DFT results

When Pb<sub>2</sub>ZrTiO<sub>6</sub> [No. 25] (+3% (001) biaxial strain) is calculated with SevenNet-0 (machine-learned potential), the average volume per atom is 14.5 A^3/atom. Experimentally, MgO (Fm-3m) has a volume of 9.34 Å³/atom (296 K, diffraction). We ran GGA-PBE on MgO [No. 186] and found that its average volume per atom is 12.2 A^3/atom. When CdSnO3 [R32] is calculated with PBE+D3(BJ), the average volume per atom is 13.3 A^3/atom. We ran PBE+D3(BJ) on WMo<sub>3</sub>S<sub>5</sub>Se<sub>3</sub> [No. 6] (shear strain of +4.5% between the [010] and [001] directions) (remark: without LO-TO splitting) and found that its maximum zone-center phonon frequency (no LO-TO splitting) is 448 cm^-1. We ran GGA-PBE on NbNiSi [No. 216] and found that its bulk modulus is 176 GPa. In experiments on MnNiO3 (rhombohedral, R-3), the band gap is 2.2 eV (nanostructure, UV-visible absorption). When ilmenite-type MnNiO<sub>3</sub> (+1.6% biaxial strain in (0001), no Poisson relaxation) is calculated with PBE+rVV10L+U, the computed VBM–CBM gap is 1.82 eV. When SrMgSe2 [P4/mmm] is calculated with r2SCAN+rVV10, the average volume per atom is 26.1 A^3/atom. When LiCo7O8 [R-3m] is calculated with PW91, the maximum spin magnetic moment on a single atom is 2.473 μB. We ran CHGNet 0.3.0 (machine-learned potential) on orthorhombic TiNiSi [No. 62] (+1% (001) biaxial strain) and found that its strain energy E<sub>s</sub> is 0.417 meV/atom and its mean biaxial stress (tension positive) is 0.704 GPa. When unstrained ZnS (F-43m) is measured, the static permittivity is 8.9 (300 K, oscillator fit to infrared reflectivity). We ran GGA-PBE on 4H-ZnS [P63mc] (+3.6% biaxial strain in the (0001) plane) and found that its static dielectric constant is 10.2. We ran GGA-PBEsol on NbTa<sub>5</sub> [No. 65] (constrained to the NbMo<sub>5</sub> lattice) and found that its DOS near E<sub>F</sub> (about ±0.2 eV) is 1.132 states/eV per atom. We ran GGA-PBEsol on MgCo6Si4Ge2 [P3m1] and found that its average volume per atom is 11.9 A^3/atom. When Sn4Si4Te9S3 [P1] is calculated with rVV10, the direction-averaged hole mass m<sub>h</sub> (harmonic mean) is 0.687 m_e. We ran GGA-PBE on IrPd3Si4 [Pm] and found that its average volume per atom is 14.9 A^3/atom. We ran GGA-PBEsol on Sc<sub>3</sub>GaN<sub>4</sub> [No. 69] and found that its energy difference ΔE with respect to the Pmmm ordered configuration is 6.320 meV/atom. When Y6ScGaN8 [C2/m] is calculated with PET-OMat-S+D3(BJ) (machine-learned potential), the formation enthalpy is -1.68 eV per atom.